DFT results

According to DFT-PBEsol, Tl2SnCl6 (Fm-3m) (-0.75% (001) biaxial strain) has a lowest ω_opt(Γ) (< 0 if imaginary) of -28.20 cm-1, a mean clamped-ion dielectric constant of 4.088 and a static refractive index n(0) averaged over directions of 2.022. Measurements on unstrained Tl2SnCl6 (Fm-3m) find a refractive index of 1.886 (powder, at 589 nm, grain immersion in white light).
At the EAM (force field) level, Ta4Zr (I4/m) shows a lowest ω_opt(Γ) (< 0 if imaginary) of 96.99 cm-1.
According to DFT-PBEsol, CaCo2Sn7 (I4/mmm) has a lowest ω_opt(Γ) (< 0 if imaginary) of 44.57 cm-1.
At the PET-OMAD-S (machine-learned potential) level, BeMgGe2P4 (I-4) shows a lowest ω_opt(Γ) (< 0 if imaginary) of 109.8 cm-1.